Calculated properties

1. PtAgCu2(100) slab (space group I4/mmm, no. 139), film thickness 8.0 Å: EAM (force field) surface formation energy 1.7 J/m2
2. VMn2Zn (space group P4/mmm, no. 123): SevenNet-l3i5 (machine-learned potential) (remark: doubtful: it relaxed to a cell whose proportions differ from the given one's by over 8%) Hill-averaged shear modulus G_H 45.89 GPa, aggregate Young's modulus Y (VRH) 123.3 GPa, elastic stiffness coefficient c11 207.8 GPa, elastic stiffness coefficient c12 130.8 GPa, elastic stiffness coefficient c13 114.3 GPa, elastic stiffness coefficient c33 123.2 GPa
3. MgAg2GeO4 (space group I-4, no. 82): PBEsol calculated smallest valence-to-conduction band gap at the same k-point 0.351 eV
4. Ba2IrGaN (space group P4/mmm, no. 123), Cs replacing Ba (Cs_{Ba}), on 1 of 12 sublattice sites: HSE12s N(E) within ~0.4 eV of E_F 0.522 states/eV per atom
5. CaGe3 (space group I4/mmm, no. 139): r2SCAN formation energy per atom -0.3 eV per atom
6. ordered AuBr0.5I0.5, 2D sheet: r2SCAN a 5.924 Å, unit cell dimension b 6.190 Å, separation of the outermost nuclei along the surface normal 4.154 Å
7. chalcopyrite AgAlSe2, Ti replacing Al (Ti_{Al}), on 1 of 10 sublattice sites: HSE06 (remark: doubtful) calculated largest E_g near the Fermi energy 1.990 eV [measured: undoped AgAlSe2 (I-42d): band gap 2.55 eV]
8. SnHgSe2 (space group R3m, no. 160), 2D sheet, 1L: rev-vdW-DF2 hole conductivity effective mass (directional harmonic mean) 0.141 m₀